Within rev-vdW-DF2, Ge4SSe3 (space group Pm) (+1% uniaxial strain along [100]) is found to have a volume of 23.0 Å³/atom.
Within DFT-PBEsol, tetragonal TaMoCuAl<sub>5</sub> (space group P4/mmm, no. 123) (ε<sub>biax</sub> = -3% in the (001) plane) is found to have a volume of 14.2 Å³/atom.
Ag3Cu3Sn2 (space group Pmm2) (-0.75% biaxial strain in the (001) plane) was studied in PET-OMAD-S (machine-learned potential), where its volume equals 16.0 Å³/atom.
As measured, unstrained ZnS (4-layer polytype, P63mc) has a volume of 19.81 Å³/atom (diffraction). 4H-zinc monosulfide (space group P6<sub>3</sub>mc, no. 186) (ε<sub>biax</sub> = +1.5% in the (0001) plane) was studied in CHGNet 0.3.0+D3(BJ) (machine-learned potential), where its volume equals 19.9 Å³/atom.